hcp Al [P63/mmc]
functional: PET-MAD-S 1.6 (machine-learned potential)
volume: 16.0 Å^3/atom
observed: Al (Fm-3m): volume 16.60 Å³/atom (diffraction)

V2MnAl [P42/mmc]
functional: DFT-r2SCAN
volume: 12.6 Å^3/atom

HfTiV6 [P21/m], 2 + 2 superlattice
functional: r²SCAN+D3(BJ)
volume: 14.6 Å^3/atom

Ti4Ni3Pt3 [C2/m], 2/2 SL
functional: DFT-HSE06
volume: 14.2 Å^3/atom

Pb2CdSe3 [Immm]
functional: DFT-r2SCAN
volume: 27.3 Å^3/atom

VPd2Pt2 [P4/m], 1 + 1 superlattice
functional: PET-OMat-S (machine-learned potential)
volume: 14.9 Å^3/atom

RuSi2 [P4/mmm]
functional: rMS-RPBEl
volume: 14.3 Å^3/atom

Cu3Ni3Li2 [R-3m], 1/1 SL
functional: SCAN+rVV10
volume: 10.7 Å^3/atom